- MgSnO3 (magnesium metastannate) (No. 155), uniaxial strain ε = -1.2% along [11-20]: HSE06@PBE calculated E_gap 3.98 eV; vs expt.: MgSnO3 (phase not stated): optical gap 3.38 eV (film, direct allowed, spray-deposited from 1:1 Mg:Sn solution, annealed at 500 C, Tauc plot)
- NbP (niobium monophosphide) (No. 109), (110) in-plane biaxial strain of -1%: PBE0 calculated E_gap 0.00 eV; vs expt.: unstrained NbP (non-centrosymmetric tetragonal, I41md): band gap 0 eV (metallic, no gap)
- AlGaIn2N4 (No. 8): PBE calculated E_gap 0.75 eV
- rutile germanium(IV) oxide (No. 136), (001) in-plane biaxial strain of +1%: HSE06@PBE calculated E_gap 3.21 eV; vs expt.: unstrained GeO2 (rutile, P42/mnm): band gap 4.68 eV
- Mg2PbI6 (No. 160), -2.4% [0001] uniaxial strain, lateral dimensions fixed: PBE+D3(BJ) calculated E_gap 2.39 eV
- NbZr2Hf2N5 (No. 139): PBEsol calculated E_gap 0.00 eV
- AlYIn2N4 (No. 156), (0001) in-plane biaxial strain of +2.25%: HSE06@PBE calculated E_gap 1.53 eV
- AlZr (No. 123): LDA calculated E_gap 0.00 eV; vs expt.: AlZr (Cmcm): band gap 0 eV (metallic, no gap)
- Cd2STe (Cm), +2% biaxial strain in the (010) plane: r2SCAN calculated E_gap 0.37 eV
- Mo2SSe3, sheet, +4% uniaxial strain along a shortest lattice vector: HSE06 calculated E_gap 1.81 eV
- GeSc2Te4 (No. 166): rVV10 calculated E_gap 0.72 eV
- Mo3WS4Se4 (No. 6): HSE06@PBE calculated E_gap 1.31 eV
- AlNaSi (No. 129), +1.5% [001] uniaxial strain, lateral dimensions fixed: PBEsol calculated E_gap 0.00 eV; vs expt.: unstrained AlNaSi (P4/nmm): band gap 0 eV (a metal, no gap)
- Ag4In2Cl5Br (No. 156), (10-10) in-plane biaxial strain of +1%: PBE calculated E_gap 1.43 eV
- VIrSi (P-62m): vdW-DF-C09 calculated E_gap 0.00 eV
- brownmillerite-type Fe2Sr2O5 (No. 46), non-spin-polarized: PBE calculated E_gap 0.00 eV; vs expt.: Fe2Sr2O5 (Ima2): band gap 2.0 eV (film, optical transmission edge)
- SnMn3N (No. 166), external pressure of 4 GPa: PBE calculated E_gap 0.00 eV
- VWS2Se2, sheet, on the lattice of NbWS2Se2: revPBE calculated E_gap 0.00 eV
- rock-salt zinc monoxide (No. 225): LDA calculated E_gap 0.80 eV; vs expt.: ZnO (hexagonal, P63mc): band gap 3.35 eV
- Sn2Ge5Si (I-42m), +2% biaxial strain in the (001) plane, other dimensions held: LDA calculated E_gap 0.00 eV
- MgTeO4 (No. 63): HSE06@PBE calculated E_gap 3.37 eV
- Zr2CN (No. 123): SCAN calculated E_gap 0.00 eV
- tetragonal lead(II) titanate, (100) in-plane biaxial strain of +1.5%: PBEsol+U calculated E_gap 1.89 eV
- Cd2SeTe (No. 160), (0001) in-plane biaxial strain of +1.5%: HSEsol calculated E_gap 1.00 eV
- Zn2MgO3 (No. 5): PBE0@PBE calculated E_gap 3.97 eV; vs expt.: Zn2MgO3 (alloy, P63mc): band gap 3.99 eV (film, optical transmission)
- AlPO4 (I-4), +2.4% uniaxial strain along [110], other dimensions held: revPBE calculated E_gap 5.91 eV; vs expt.: unstrained AlPO4 (phase not stated): optical gap 8.1 eV
- wurtzite GaN (P63mc), +2.4% biaxial strain in the (11-20) plane: GW (G0W0@PBE) calculated E_gap 2.37 eV; vs expt.: unstrained GaN (P63mc): band gap 3.4 eV (bulk)
- SrAgSF (P4/nmm): WC calculated E_gap 1.20 eV
- NaLi2F3 (I4/mmm), +2% uniaxial strain along [001], other dimensions held: PBE calculated E_gap 7.19 eV
- beta-tritin tetranitride (No. 176), uniaxial strain ε = +1.5% along [0001]: r2SCAN calculated E_gap 0.51 eV; vs expt.: unstrained Sn3N4 (Fd-3m): band gap 1.6 eV (powder, soft X-ray absorption and emission spectroscopy)
- anti-NiAs-type niobium(III) nitride, uniaxial strain ε = +1.6% along [1-100]: PBEsol calculated E_gap 0.00 eV; vs expt.: unstrained NbN (δ, cubic, Fm-3m): band gap 0 eV (a metal, no gap)
- InAgSeS (No. 24), (010) in-plane biaxial strain of +1%: PBE (remark: doubtful: the gap is so narrow that the bands may be crossed or inverted) calculated E_gap 0.13 eV